At the r²SCAN+rVV10 level, RbNaCd₃S₄ (rubidium sodium cadmium sulfide) (#8) shows a mean atomic volume of 26 Å3/atom.
According to DFT (r2SCAN), Sr₄Ru₃O₁₂ (strontium ruthenium oxide) (#31) has a logarithmic volume derivative of the magnetic moment of 0.30 and a bulk modulus B of 109 GPa.
According to DFT (r2SCAN), Ba₁₀TiRu₄O₂₀ (barium titanium ruthenium oxide) (#42) has a density of electronic states at ε_F of 0.24 per eV per atom.
According to DFT (r2SCAN), Na₂BaHgF₈ (sodium barium mercury fluoride) (#10) has a theoretical smallest direct gap of 0.18 eV and a theoretical electronic band gap E_g with SOC included of 0.13 eV.
At the DFT (r2SCAN) level, intermetallic YAgGa₃ (#119) shows an unscreened plasma frequency of 4.35 eV, a √⟨v_F²⟩ of 8.50 ×10⁵ m/s, a ρ_0 × λ of 23.2 ×10⁻¹⁶ Ω m², a min. plasma freq. of 3.34 eV, a largest principal value of ω_p of 4.77 eV and a best-axis ρλ of 20.4 ×10⁻¹⁶ Ω m².
In the lab, SrAg5 (P6/mmm) shows a volume of 21.29 Å³/atom (diffraction). According to DFT (r2SCAN), intermetallic SrAg₅ (#191) has a mean atomic volume of 22 Å3/atom.
At the r²SCAN+rVV10 level, Cs2CuI2Br4 (I4/mmm) shows a magnitude of m_s(Cu) with SOC of 0.44 Bohr magnetons and a spin contribution to the total magnetic moment with SOC of 0.99 μB per formula unit.
At the r²SCAN+U level, Bi2CoMnO6 (C2/c) shows a mean Bader atomic volume of bismuth of 17.2 Å³, a mean Bader atomic volume of cobalt of 8.9 Å³, a mean Bader atomic volume of manganese of 6.7 Å³ and a mean Bader atomic volume of oxygen of 11.5 Å³.
According to DFT (r2SCAN), intermetallic CrRu₂Ir (#123) has a magnetization of 0.16 T and a P(E_F) of 12 %.
At the DFT (r2SCAN) level, intermetallic Ag₃Zn₂ (#15) shows an average imaginary part of the interband relative permittivity (800–2500 nm) of 23.
At the DFT (r2SCAN) level, YRhPt₂Ge₂ (yttrium rhodium platinum germanide) (#164) shows a wavelength at the reflectance minimum of 520 nm and a reflectivity at the dip of 47 %.
At the DFT (r2SCAN) level, TbHg3 (P63/mmc) shows a formation energy of -0.4 eV per atom.